Computed values

When Ta3Ni [Pm-3n] is calculated with r2SCAN, the crystallographic density Dx is 15.38 g/cm3, the average nearest-neighbour interatomic distance is 2.607 angstrom, the unit-cell parameter a is 5.065 angstrom and the mean Ni–neighbor distance (12 nearest neighbors) is 2.831 angstrom. We ran PBEsol on Y2CN2O2 [P63/mmc] and found that its low-frequency dielectric constant is 11. We ran PBEsol+D3(BJ) on InAlO3 [R3m] (+0.5% [11-20] uniaxial strain) and found that its mean atomic volume is 11 Å³/atom. When ordered In0.6Al0.4As0.8Sb0.2 [R3m] is calculated with r2SCAN, the lowest zone-center optical phonon frequency (negative if imaginary) is 29.43 cm^-1. When Ta2RuCN2 [Pm] is calculated with HSE03+SOC, the calculated band gap is 0.0 eV. When ZnTe [P6422] (+1.5% uniaxial strain along [0001]) is calculated with r2SCAN, the lowest zone-center optical phonon frequency (negative if imaginary) is 51.76 cm^-1. When LaYS2 [R-3m] is calculated with r2SCAN (remark: without LO-TO splitting), the ω_max(Γ) is 277 cm^-1. We ran r2SCAN+D3(BJ) on AlSe [P63/mmc] and found that its mean atomic volume is 20 Å³/atom. Experiment gives P (Cmce) a volume of 19.03 Å³/atom (293 K, diffraction). When P [R-3m] is calculated with rVV10, the mean atomic volume is 26 Å³/atom. We ran PBEsol on AlBNP [Pmm2] (-3% biaxial strain in the (010) plane) and found that its average DOS within approximately ±0.2 eV of the Fermi level is 0.171 states/eV per atom, its average Fermi velocity is 8.402 10⁵ m/s and its average in-plane normal stress (+ tensile, − compressive) is -4.952 GPa. We ran r2SCAN0 on Zn3MoN4 [Pmn21] (-1% biaxial strain in the (001) plane) and found that its calculated minimum direct band gap is 4.534 eV. We ran HSE06 on Nb4InZnC2 [P-6m2] and found that its calculated band gap is 0.0 eV. When Cs4RbAgO2Te [P4/mmm] is calculated with r2SCAN, the mean atomic volume is 38 Å³/atom. Experiment gives BaAu (Pnma) a volume of 32.83 Å³/atom (diffraction). We ran r2SCAN on BaAu [P63/mmc] and found that its mean atomic volume is 42 Å³/atom. We ran PBEsol on HfNb3AuIn [P1] and found that its lowest zone-center optical phonon frequency (negative if imaginary) is 59.30 cm^-1. When CoSc3N [Pm-3m] is calculated with LDA, the ΔEf is -0.9 eV atom⁻¹. When Hf6Mo2WPd3 [Cmmm] is calculated with HSE06, the mean atomic volume is 18 Å³/atom. We ran r2SCAN+rVV10 on B3P2N [Cmcm] and found that its mean P–neighbor distance (3 nearest neighbors) is 1.865 angstrom. When Mg2In2I3BrCl2 [Fmmm] is calculated with r2SCAN, the mean atomic volume is 32 Å³/atom. When PtSi2 [Cmce] (keeping the NiSi2 lattice) is calculated with HSE06, the average DOS within approximately ±0.4 eV of the Fermi level is 0.181 states/eV per atom. When Sn3S2Se4 [P3m1] (-0.5% [0001] uniaxial strain) is calculated with r2SCAN+D3(BJ), the mean atomic volume is 25 Å³/atom. We ran HSE03 on TiRu2Ni [P4/mmm] (remark: without LO-TO splitting) and found that its ω_max(Γ) is 254 cm^-1. We ran rVV10 on MoSTe [C2/m] (keeping the HfSTe lattice) and found that its average DOS within approximately ±0.2 eV of the Fermi level is 1.088 states/eV per atom, its spin polarization near EF is 46.59 % and its maximum local spin moment is 1.606 μB. When MgAu2SnSSe3 [Cm] is calculated with ωB97X, the calculated minimum direct band gap is 4.909 eV. We ran PET-OMat-S (machine-learned potential) on LiMgTlO3 [Imm2] and found that its Hill-averaged shear modulus GH is 41.10 GPa, its modulus of elasticity (Hill average) is 107.9 GPa, its Poisson's ratio (Voigt–Reuss–Hill average) is 0.312, its polycrystalline P-wave velocity is 4.729 km/s, its shear sound speed (polycrystalline) is 2.470 km/s and its elastic Debye temperature θD is 362.9 K. When Hf2RuPd [P4/mmm] is calculated with PBEsol, the crystallographic density Dx is 13.68 g/cm3, the average nearest-neighbour interatomic distance is 2.797 angstrom, the unit-cell parameter a is 3.202 angstrom, the c-axis lattice parameter is 6.682 angstrom and the average distance from the Pd site to its 8 nearest neighbors is 2.848 angstrom. In experiments on unstrained BaCu3O4 (Cmmm), the volume is 14.97 Å³/atom (diffraction). When BaCu3O4 [Cmmm] ((010) biaxial strain, ε = +3%) is calculated with PBEsol, the mean atomic volume is 15 Å³/atom. When MgSc2HfO6 [R-3] is calculated with HSE06, the calculated band gap is 6.4 eV. When Hf5Ni3 [P4/mmm] is calculated with HSE06, the ΔEf is -0.3 eV atom⁻¹. We ran HSE06 on Ir2Ag5 [C2/m] and found that its average DOS within approximately ±0.2 eV of the Fermi level is 0.433 states/eV per atom. When Na2GeTeO6 [R-3] is calculated with TASK, the directionally averaged hole effective mass (harmonic mean) is 2.013 m0. We ran LDA on InAl2P2Bi [Cm] (remark: doubtful: it includes the strain energy of another functional's geometry) and found that its ΔEf is -0.2 eV atom⁻¹.